Compound & Symmetry & System & Method & Cell volume per atom [A^3/atom] & observed \\
\hline
ordered W$_{0.25}$Mo$_{0.75}$S$_{1.5}$Se$_{0.5}$ & Cm, No. 8 & at 6 GPa & PBE+D3(BJ) & 16.5 & - \\
hexagonal close-packed Ag & - & - & DFT-LDA & 16.0 & volume 17.81 Å³/atom (diffraction) \\
ordered Sn$_{0.25}$Ge$_{0.375}$Si$_{0.375}$ & Cm, No. 8 & +1.6% uniaxial strain along [001] & r2SCAN meta-GGA & 24.7 & - \\
ordered GaAs$_{0.8}$Sb$_{0.2}$ & R3m, No. 160 & -1.2% uniaxial strain along [0001] & PET-OMat-S (machine-learned potential) & 24.9 & - \\
Tl$_{6}$VO$_{5}$ & I4mm, No. 107 & - & PBE+U & 27.4 & - \\
anti-rutile Ti$_{2}$N & - & - & DFT (PBE) & 12.4 & volume 12.37 Å³/atom (diffraction) \\
Y$_{3}$Sc$_{4}$GaN$_{8}$ & Pmmm, No. 47 & - & r2SCAN meta-GGA & 12.5 & - \\
Ga$_{5}$AlPAs$_{5}$ & P3m1, No. 156 & +1% uniaxial strain along [1-100] & SevenNet-0 (machine-learned potential) & 23.3 & - \\
ordered Ga$_{0.5}$Al$_{0.5}$NO$_{4}$ & C2, No. 5 & -0.8% biaxial strain in the (001) plane & DFT (PBE) & 11.0 & - \\
NiCdInZn & P4mm, No. 99 & - & MACE-MPA-0 (machine-learned potential) & 17.3 & - \\
ScSn$_{2}$BiO$_{6}$ & Imm2, No. 44 & at 6 GPa & DFT (PBE) & 14.3 & - \\
InAuO & Cmme, No. 67 & - & r2SCAN meta-GGA & 20.3 & - \\
V$_{3}$GeTe$_{5}$Se & Fmm2, No. 42 & - & PET-MAD-S 1.6 (machine-learned potential) & 21.0 & - \\
WGeO$_{4}$ & Pnna, No. 52 & -0.5% biaxial strain in the (010) plane & PET-OMAD-S (machine-learned potential) & 12.9 & - \\
HoNiGa & Pnma, No. 62 & - & DFT (PBE) & 17.8 & volume 17.76 Å³/atom (diffraction) \\
NaMgAs & P4/nmm, No. 129 & at 0.5 GPa & PET-OMAD-S (machine-learned potential) & 22.4 & NaMgAs (P4/nmm) at ambient pressure: volume 23.26 Å³/atom (diffraction) \\
CoPdB & Ima2, No. 46 & - & MACE-MPA-0 (machine-learned potential) & 10.3 & - \\
ordered Sb$_{2}$Se$_{0.5}$Te$_{2.5}$ & Cm, No. 8 & - & rVV10 & 33.3 & - \\
TiTaVSi6 & P2 & -1% biaxial strain in the (001) plane & DFT (PBE) & 13.7 & - \\
Cu$_{2}$IrGa & Fm$\bar{3}$m, No. 225 & at 20 GPa & DFT (PBEsol) & 11.9 & - \\
Si & - & - & Tersoff (force field) & 20.0 & volume 20.02 Å³/atom (298 K, diffraction) \\
Cd2STe & P63mc & - & DFT (PBEsol) & 29.3 & - \\
BaPbNb$_{2}$O$_{6}$ & P4/mmm, No. 123 & - & SevenNet-l3i5 (machine-learned potential) & 14.1 & - \\
RbTcO$_{4}$ & I4$_{1}$/a, No. 88 & at 3 GPa & PET-OMat-S (machine-learned potential) & 17.6 & RbTcO4 (I41/a) at ambient pressure: volume 18.70 Å³/atom (diffraction) \\
CdZnTe2 & Cm & -1.5% biaxial strain in the (001) plane & DFT (PBEsol) & 30.5 & - \\
β-Y$_{2}$Si$_{2}$O$_{7}$ & C2/m, No. 12 & - & DFT (PBE) & 13.3 & volume 12.91 Å³/atom (100 K, diffraction) \\
RbSr3AsSe2 & P4/mmm & -1% biaxial strain in the (001) plane & AM05 & 35.7 & - \\
orthorhombic AsBrSn$_{2}$ & Pmn2$_{1}$, No. 31 & (010) in-plane biaxial strain of +1% & rev-vdW-DF2 & 29.7 & - \\
Cd$_{3}$Ga$_{2}$SiO$_{8}$ & Cm, No. 8 & - & DFT-LDA & 11.4 & - \\
β-Co & - & - & DFT (PBEsol) & 10.4 & volume 11.17 Å³/atom (diffraction) \\
Mn$_{2}$AgO$_{4}$ & Fd$\bar{3}$m, No. 227 & - & PBE+U & 12.2 & - \\
ordered AlAs$_{0.875}$P$_{0.125}$ & Pmm2, No. 25 & - & PET-OMat-S (machine-learned potential) & 23.2 & - \\